{"compound": "GeBi2Ga2S7", "space_group": "P-3m1", "method": "PET-OMAD-S (machine-learned potential)", "remark": "doubtful: it includes the strain energy of another functional's geometry", "formation energy [eV/atom]": -0.38}
{"compound": "HfSiO4", "space_group": "P2", "method": "MS2", "remark": "doubtful: it includes the strain energy of another functional's geometry", "formation energy [eV/atom]": -3.15, "expt.": "HfSiO4 (I41/amd): formation enthalpy -2050 kJ/mol (powder, 298 K, drop solution calorimetry)"}
{"compound": "BaAl2ZrO6 (barium aluminum zirconium oxide)", "space_group": "R32", "method": "RPBE", "remark": "doubtful: it includes the strain energy of another functional's geometry", "formation energy [eV/atom]": -2.68}
{"compound": "Nb3VC2N2", "space_group": "P3m1", "method": "DFT (PBEsol)", "formation energy [eV/atom]": -0.78}
{"compound": "GaInO3 (gallium indium oxide)", "space_group": "Cm", "method": "SevenNet-0+D3(BJ) (machine-learned potential)", "formation energy [eV/atom]": -1.73}
{"compound": "wurtzite SiGe", "space_group": "P63mc", "method": "DFT (PBE)", "formation energy [eV/atom]": 0.05}
{"compound": "Ta2NbBiO10 (tantalum niobium bismuth oxide)", "space_group": "Pm", "method": "r2SCAN meta-GGA", "remark": "doubtful: it includes the strain energy of another functional's geometry", "formation energy [eV/atom]": -2.43}
{"compound": "ZrGeTe4", "space_group": "Cmc2_1", "method": "optB88-vdW", "remark": "doubtful: it includes the strain energy of another functional's geometry", "formation energy [eV/atom]": -0.51}
{"compound": "MnNiAgIn", "space_group": "P4mm", "method": "DFT (PBE)", "remark": "not the ground state", "formation energy [eV/atom]": 0.16}
{"compound": "Ta7Mn3B8 (tantalum manganese boride)", "space_group": "P6/mmm", "method": "DFT (PBE)", "formation energy [eV/atom]": -0.71}
{"compound": "ordered Zr0.5Ti0.5H", "space_group": "Pmmm", "method": "AM05", "formation energy [eV/atom]": -0.45}
{"compound": "Ga5AlN6 (gallium aluminum nitride)", "space_group": "R3", "method": "r2SCAN meta-GGA", "formation energy [eV/atom]": -0.82}
{"compound": "ScTaO4 (scandium tantalum oxide)", "space_group": "Cmc2_1", "method": "DFT-LDA", "remark": "doubtful: it includes the strain energy of another functional's geometry", "formation energy [eV/atom]": -3.40}
{"compound": "RePtS4 (rhenium platinum sulfide)", "space_group": "P2/m", "method": "r2SCAN meta-GGA", "remark": "doubtful: it includes the strain energy of another functional's geometry", "formation energy [eV/atom]": -0.30}
{"compound": "InScAl2N4 (indium scandium aluminum nitride)", "space_group": "R-3m", "method": "PET-OMat-S (machine-learned potential)", "formation energy [eV/atom]": -0.95}
{"compound": "ordered ZnS0.5Se0.5", "space_group": "P-4m2", "method": "r2SCAN meta-GGA", "remark": "doubtful: it includes the strain energy of another functional's geometry", "formation energy [eV/atom]": -0.91}
{"compound": "ordered InAs0.5Sb0.5", "space_group": "P3m1", "method": "r2SCAN+D4", "formation energy [eV/atom]": -0.26}
{"compound": "BiSbSe2Te", "space_group": "R3m", "method": "PBE+D3(BJ)", "formation energy [eV/atom]": -0.30}
{"compound": "YSc2N3", "space_group": "P-3m1", "method": "MS2", "remark": "doubtful: it includes the strain energy of another functional's geometry", "formation energy [eV/atom]": -1.95}
{"compound": "Mg2CdZn3O6 (magnesium cadmium zinc oxide)", "space_group": "P3m1", "method": "DFT (PBE)", "formation energy [eV/atom]": -1.75}
{"compound": "Zn2NBr", "space_group": "Pnma", "method": "MACE-MPA-0+D3(BJ) (machine-learned potential)", "formation energy [eV/atom]": -0.49}
{"compound": "CoIrPt2CuAl5", "space_group": "Pm", "method": "revTPSS", "remark": "doubtful: it includes the strain energy of another functional's geometry", "formation energy [eV/atom]": -0.72}
{"compound": "6H-SiC", "system": "started as P63mc (form 1)", "method": "PET-OMat-S (machine-learned potential)", "remark": "doubtful: it includes the strain energy of another functional's geometry", "formation energy [eV/atom]": -0.26, "expt.": "formation enthalpy -65.2 kJ/mol (6H, 298 K)"}
{"compound": "Sc2InN3 (scandium indium nitride)", "space_group": "P-3m1", "method": "PET-MAD-S 1.6 (machine-learned potential)", "formation energy [eV/atom]": -1.46}